Simulation summary

Crystal, Space group, Case, Method, Remark, Heat of formation [eV per atom], observed
Y2TaNbO8, P2, -, SOGGA11, -, -2.88, -
Co2MnSn, Fm-3m, -, GGA-PBEsol, -, -0.11, "formation enthalpy = -62.41 kJ/mol (powder, 298 K, high-temperature direct synthesis calorimetry)"
Hf2SnGeO8, C222, -, r2SCAN+D3(BJ), -, -2.74, -
Pt3O8, R-3, -, r2SCAN+D3(BJ)-ATM, -, -0.26, -
ZrPt2SSe5, Cm, -, HSE, doubtful: it includes the strain energy of another functional's geometry, -0.79, -
Hf5Ni3, P4/mmm, -, vdW-DF-cx, -, -0.35, -
MgZn2S2Se, Imm2, -, r²SCAN, -, -1.14, -
HfPdAgIn, F-43m, -, GGA-PBEsol, -, -0.42, -
WIr4Al5, P4/mmm, -, OFR2, -, -0.72, -
Al3NPAs, P3m1, -, GGA-PBEsol, -, -0.49, -
kesterite BeCu2SnSe4, -, -, r2SCAN+SOC, -, -0.48, -
ordered Li3Sb0.5As0.5, P4/mmm, superlattice period 1 + 1, WC, -, -0.67, -
ScLa2Y, I-4m2, -, r²SCAN, -, 0.08, -
Mg3Al2O6, R3m, -, DFT-LDA, doubtful: it includes the strain energy of another functional's geometry, -3.14, -
Fe2MnCo5Al4, I4/mmm, -, MACE-MPA-0 (machine-learned potential), -, -0.34, -
Fr2AuCl5, P4/mmm, -, AM05, doubtful: it relaxed to a cell whose proportions differ from the given one's by over 8%, -1.10, -